DFT results

Task: estimate the SevenNet-0 (machine-learned potential) result for MgAc2O4 (I4/mmm).
Answer: atomic volume 15.0 Å³ per atom

Task: estimate the PBEsol result for Ga5FeLa (#123) (remark: not the ground state; doubtful).
Answer: atomic volume 18.2 Å³ per atom

Q: What does PBEsol give for ramsdellite titanium dioxide (#62) (-1.5% strain applied along the [010] axis)?
A: The atomic volume is 11.2 Å³ per atom.
Experiment gives unstrained TiO2 (Pnma) a volume of 11.43 Å³/atom (diffraction).

Q: What does PBEsol give for Cs2InF5 (P4/mmm) (+0.75% biaxial strain in the (001) plane)?
A: The atomic volume is 23.4 Å³ per atom.